DFT results

Bi1 In4 Sb3 in Pmm2
functional: LDA
volume: 34.4 Å³/atom

tetragonal rutile VO₂
functional: RPBE
volume: 10.2 Å³/atom
experiment: volume = 9.77 Å³/atom (diffraction)

Cu2OSe in P-6m2
functional: GGA-PBEsol
volume: 15.3 Å³/atom

delafossite CuCrO₂
functional: MACE-MPA-0 (machine-learned potential)
volume: 11.6 Å³/atom
experiment: volume = 10.91 Å³/atom (diffraction)